First-principles data

tetragonal MgV2O4 (I41/amd, no. 141)
functional: r2SCAN
electronic density of states near the Fermi level (within about 0.4 eV): 0.448 states/eV per atom
highest spin magnetic moment among all atomic sites: 1.562 μ_B
experiment: ordered moment 0.7 μB (for V, neutron diffraction)

AlB2-type TaB2 (P6/mmm)
functional: MN12-SX
electronic density of states near the Fermi level (within about 0.4 eV): 0.279 states/eV per atom

monoclinic ZrAu6Ag (C2/m, no. 12), neutral Zr on the Ag site, 32-atom host supercell
functional: PBEsol
electronic density of states near the Fermi level (within about 0.4 eV): 0.437 states/eV per atom

rhombohedral Zr2TiMnS6 (R3, no. 146), Fe dopant on a Mn site, substitution level 1/4
functional: r2SCAN
remark: doubtful
electronic density of states near the Fermi level (within about 0.4 eV): 0.413 states/eV per atom
spin polarization near the Fermi level: -26.38 %
net spin magnetization integrated over the cell: 16.35 μ_B
highest spin magnetic moment among all atomic sites: 4.097 μ_B

tetragonal MnCu3Al4 (P4/mmm, no. 123)
functional: optPBE-vdW
electronic density of states near the Fermi level (within about 0.4 eV): 0.385 states/eV per atom
spin polarization near the Fermi level: -22.79 %
highest spin magnetic moment among all atomic sites: 2.421 μ_B

Sc3Ge2 (R-3), Ti substituting for Sc (13-fold site), 1 in 18
functional: r2SCAN
electronic density of states near the Fermi level (within about 0.4 eV): 0.664 states/eV per atom

rhombohedral Y8CuTe4Se3 (R-3m, no. 166)
functional: TM
electronic density of states near the Fermi level (within about 0.4 eV): 0.484 states/eV per atom

Ni3Si (Pm-3m), Al substituting for Ni, 1 in 24
functional: optB86b-vdW
electronic density of states near the Fermi level (within about 0.4 eV): 0.485 states/eV per atom

monoclinic In3Al2N3As2 (Cm, no. 8), neutral vacancy on the Al sublattice (3-fold site), 30-atom host supercell
functional: HSE06
remark: doubtful: a missing or small moment may come from starting with too little spin, or none
electronic density of states near the Fermi level (within about 0.4 eV): 0.228 states/eV per atom

HfRh2Cu (P4/mmm), neutral O interstitial, 32-atom cell
functional: r2SCAN
electronic density of states near the Fermi level (within about 0.4 eV): 0.702 states/eV per atom

tetragonal La6AlBi (P4/mmm, no. 123)
functional: r2SCAN
electronic density of states near the Fermi level (within about 0.4 eV): 1.182 states/eV per atom

trigonal Ti6Ge2Si (P31m, no. 157), neutral vacancy on the Si sublattice, 54-atom host supercell
functional: MS-B86bl
electronic density of states near the Fermi level (within about 0.4 eV): 0.724 states/eV per atom

NbCoAl (Amm2), neutral Nb vacancy (next to 7 Al, 5 Co and 4 Nb), 36-atom cell
functional: GAM
electronic density of states near the Fermi level (within about 0.4 eV): 0.982 states/eV per atom

tetragonal Hf4FePt (P4/mcc, no. 124), Al dopant on a Fe site, substitution level 1/4
functional: PBEsol
electronic density of states near the Fermi level (within about 0.4 eV): 1.172 states/eV per atom

filled skutterudite TbRu4P12, neutral vacancy on the P sublattice, 34-atom host supercell
functional: PBEsol
electronic density of states near the Fermi level (within about 0.4 eV): 0.572 states/eV per atom
spin polarization near the Fermi level: -60.83 %
net spin magnetization integrated over the cell: 11.91 μ_B
highest spin magnetic moment among all atomic sites: 5.788 μ_B

LaTi2Ir2 (I4/mmm), neutral Ti vacancy, 25-atom cell
functional: r2SCAN
electronic density of states near the Fermi level (within about 0.4 eV): 0.873 states/eV per atom

La6Rh2CoAu (R3), Pt substituting for Rh (next to 1 Au and 6 La), 1 in 8
functional: vdW-DF-C09
electronic density of states near the Fermi level (within about 0.4 eV): 0.881 states/eV per atom

hexagonal CaPt2In (P63/mmc, no. 194), Zr dopant on a Ca site, substitution level 1/8
functional: HSE06
electronic density of states near the Fermi level (within about 0.4 eV): 0.372 states/eV per atom

tetragonal Ta2Sn (I4/mmm, no. 139), Pb dopant on a Ta site, substitution level 1/18
functional: PBEsol
electronic density of states near the Fermi level (within about 0.4 eV): 0.538 states/eV per atom

Cu3Au-type ScIr3
functional: SOGGA
electronic density of states near the Fermi level (within about 0.4 eV): 0.922 states/eV per atom

Mn5Si3-type Y5Si3
functional: HSE12
electronic density of states near the Fermi level (within about 0.4 eV): 0.382 states/eV per atom

hexagonal Hf4ZnC2Sb (P-6m2, no. 187)
functional: SOGGA
electronic density of states near the Fermi level (within about 0.4 eV): 0.468 states/eV per atom

tetragonal Zr4Zn3Al (P4/mmm, no. 123), neutral Al on the Zn site (site 1 of 2), 32-atom host supercell
functional: r2SCAN+SOC
electronic density of states near the Fermi level (within about 0.4 eV): 0.657 states/eV per atom

monoclinic Ca3Pt2Rh2Ge4 (C2/m, no. 12)
functional: AM05
electronic density of states near the Fermi level (within about 0.4 eV): 0.401 states/eV per atom

trigonal NbSnS3Se (P3m1, no. 156), N dopant on a S site (site 6 of 6), substitution level 1/18
functional: r2SCAN+D3(BJ)
electronic density of states near the Fermi level (within about 0.4 eV): 0.334 states/eV per atom

Mo2Ga2C (P63/mmc), Fe substituting for Mo, 1 in 16
functional: HSE12
electronic density of states near the Fermi level (within about 0.4 eV): 0.240 states/eV per atom
spin polarization near the Fermi level: -1.52 %
net spin magnetization integrated over the cell: 1.813 μ_B
highest spin magnetic moment among all atomic sites: 3.084 μ_B

VCo3 (Pm-3m), W substituting for Co, 1 in 24
functional: r2SCAN
electronic density of states near the Fermi level (within about 0.4 eV): 0.843 states/eV per atom

tetragonal CuCo3Al2 (P4/mmm, no. 123)
functional: PBEsol
electronic density of states near the Fermi level (within about 0.4 eV): 0.923 states/eV per atom
spin polarization near the Fermi level: -29.26 %
GH: 106.4 GPa
Young's modulus (Voigt–Reuss–Hill average): 270.3 GPa
c11: 274.8 GPa
c12: 154.3 GPa

Ta7WC4 (Pm), neutral C interstitial, 24-atom cell
functional: r2SCAN
electronic density of states near the Fermi level (within about 0.4 eV): 0.315 states/eV per atom

rhombohedral MgY3O (R-3m, no. 166), Pb dopant on a Mg site, substitution level 1/7
functional: HSE06
electronic density of states near the Fermi level (within about 0.4 eV): 0.453 states/eV per atom

SnS (Amm2), P substituting for S (4-fold site), 1 in 12
functional: LDA
electronic density of states near the Fermi level (within about 0.4 eV): 0.258 states/eV per atom

Y4MnRe5Ni2Si8 (I-42m)
functional: PBEsol
electronic density of states near the Fermi level (within about 0.4 eV): 0.643 states/eV per atom
spin polarization near the Fermi level: -3.26 %
highest spin magnetic moment among all atomic sites: 2.279 μ_B
mixing energy relative to Y2Mn3NiSi4 and Y2Re3NiSi4 in the P-4m2 structure: 3.997 meV per atom